DFT results

r²SCAN+rVV10 predicts that La2Sb (I4/mmm) has an average volume per atom of 32.5 Å³/atom. Measurements on it find a volume of 32.32 Å³/atom (diffraction).
PBEsol gives Si: silicon with 3 B and 1 Ga added, and 3 Si removed, structure f6c3f0 an energy relative to the starting structure of -0.42 eV.
PBE gives tetragonal Pb4Rh4Sr3(001) surface (I4/mmm, tetragonal) a work function of 2.10 eV.
r²SCAN+rVV10 gives β-Ni4Mo a crystal density of 9.79 g/cm3, a ΔE vs. competing phases of 6 meV/atom, a cohesive energy of 5.17 eV atom⁻¹ and a DOS at the Fermi level of 1.05 per eV per atom.
r²SCAN+rVV10 gives monoclinic Pb2CdP2O8 (C2/c, monoclinic) a formation energy of -2.09 eV atom⁻¹.
r²SCAN predicts that tetragonal Al4Ir4Ba (P4/nmm, tetragonal) has a crystal density of 10.68 g/cm3, a cohesive energy of 5.89 eV atom⁻¹ and a DOS at the Fermi level of 0.22 per eV per atom.
r²SCAN+rVV10 predicts that cubic Cu3Pt (Pm-3m, cubic) has a crystal density of 12.97 g/cm3, a ΔE vs. competing phases of -21 meV/atom, a cohesive energy of 4.78 eV atom⁻¹ and a DOS at the Fermi level of 0.40 per eV per atom.
r²SCAN gives rocksalt TiN(100) surface (Fm-3m, cubic) a kinetic barrier to dissociative adsorption of H2O gas with the r2SCAN meta-GGA of 0.00 eV, a DFT-r2SCAN reaction barrier for H2O dissociation from the adsorbed molecular precursor of 0.39 eV, a TS energy for H2O bond scission calculated with the r2SCAN meta-GGA of -0.17 eV, a ΔE_ads of undissociated H2O at the r²SCAN level of -0.56 eV and a r2SCAN dissociative adsorption energy of H2O (adjacent fragments) of -0.44 eV.
r²SCAN predicts that trigonal Ga3NiCo (P3m1, trigonal) has a formation energy of -0.30 eV atom⁻¹.
r²SCAN predicts that trigonal Zr2N2S (P-3m1, trigonal) has a crystal density of 5.52 g/cm3, a ΔE vs. competing phases of 11 meV/atom and a cohesive energy of 6.75 eV atom⁻¹.
r²SCAN+rVV10 predicts that orthorhombic ThCaSi3(010) surface (Cmcm, orthorhombic) has a work function of 2.12 eV.
r²SCAN gives tetragonal RbBr2F (P4/nmm, tetragonal) a formation energy of -1.45 eV atom⁻¹.